Computed values

[rigid-ion Morse (force field)] ordered Ge0.5Si0.5O2 in Cmmm: VRH shear modulus G = 150.4 GPa, E_VRH = 385.7 GPa, VRH Poisson's ratio = 0.282, polycrystalline longitudinal sound velocity = 9.816 km s⁻¹, vt (polycrystal) = 5.409 km s⁻¹, Debye temperature from elastic constants = 867.1 K
[DFT (PBE)] fcc Au: cell volume per atom = 18.1 Å³/atom [measured: volume 16.88 Å³/atom (293 K, diffraction)]
[r2SCAN+D3(BJ)] NbW2MoSe8 in P-6m2, neutral molybdenum-on-tungsten antisite defect (MoW), 36-atom supercell: average outward relaxation of the first-neighbor shell around the defect = 0.001 Å, maximum host-atom displacement = 0.006 Å
[WC] BaCdAsF(100) in P4/nmm, 8.8 Å thick layer (remark: doubtful: it includes the strain energy of another functional's geometry): surface energy γ = 0.63 J m-2
[DFT (PBEsol)] Y2ScGaN4(11-20) in R3m, 4.9 Å thick layer: surface energy γ = 2.36 J m-2
[DFT (PBE)] ordered GaTe0.5Se0.5 in R3m, sheet, 2 ML: effective mass of electrons = 0.14 mₑ
[DFT (r2SCAN)] Cr5Te5S3 in Cm (remark: doubtful: it includes the strain energy of another functional's geometry): formation energy per atom = -0.61 eV/atom
[PET-OMAD-S (machine-learned potential)] KAlTe2 in I4/mcm, Ge substituting for Al, under -2% of biaxial strain in the (001) plane, 1 in 8: substitution energy = 1.36 eV
[DFT (PBE)] Nb2W3Mo2 in C2/m, (100) surface, 9.9 Å film: N(E) within ~0.2 eV of EF = 0.750 states/eV per atom
[PBE+D3(BJ)] Sn2SSeTe2 in P3m1, neutral tellurium vacancy (VTe) (site 1 of 2), 24-atom supercell: N(E) within ~0.4 eV of EF = 0.408 states/eV per atom
[DFT (PBEsol)] ordered GaSe0.75S0.25, germanium substituting for gallium (GeGa) (site 4 of 4) in a sheet, 1 of 16 replaced (remark: doubtful): vacuum work function = 4.22 eV
[DFT (PBE)] AlBN2 in P-4m2, neutral nitrogen vacancy (VN), 64-atom supercell at -1.2% (001) epitaxial strain: net magnetic moment of the simulation cell (spin only) = 1 μ_B, highest spin magnetic moment among all atomic sites = 0.129 μ_B
[r2SCAN+rVV10] LiFe6Ge4(0001) in R-3m, 19.1 Å thick layer (remark: doubtful): vacuum work function = 4.98 eV
[DFT (PBE)] In2Ga4ScAlO12 in P1: calculated bandgap = 2.49 eV
[DFT (PBE)] CrTaS4 in P-6m2, neutral sulfur vacancy (VS) (next to 3 Ta), 24-atom supercell: N(E) within ~0.4 eV of EF = 0.452 states/eV per atom
[SevenNet-l3i5 (machine-learned potential)] Nb6AsP5 in Imm2: formation energy per atom = -0.94 eV/atom
[DFT (LDA)] Si4C(100) in I-4m2, 3.5 Å thick layer (remark: doubtful: it includes the strain energy of another functional's geometry): surface energy γ = 1.11 J m-2
[DFT (r2SCAN)] Ca2Mg4AsBi3 in P3m1, neutral magnesium-on-calcium antisite defect (MgCa) (6-fold site), 30-atom supercell: average outward relaxation of the first-neighbor shell around the defect = -0.088 Å, maximum host-atom displacement = 0.093 Å
[DFT (r2SCAN)] ordered Sn0.125Si0.375Ge0.5 in P-43m: cell volume per atom = 23.1 Å³/atom
[hybrid DFT (HSE06)] h-MgO(0001), 8.5 Å thick layer: conduction band minimum below the vacuum level = 1.91 eV [measured: MgO (Fm-3m): electron affinity 1 eV]
[SevenNet-0 (machine-learned potential)] W2MoGeSi5 in Cm: formation energy per atom = -0.40 eV/atom
[DFT (PBEsol)] IrCoAl4 in P4/mmm, neutral Al vacancy, 24-atom cell: N(E) within ~0.4 eV of EF = 0.386 states/eV per atom
[DFT (r2SCAN)] LaAlTa2O8 in Cm: effective mass of electrons = 1.04 mₑ
[PET-OMat-S (machine-learned potential)] BaSrZnAs2(11-20) in P3m1, 8.7 Å thick layer: surface energy γ = 0.28 J m-2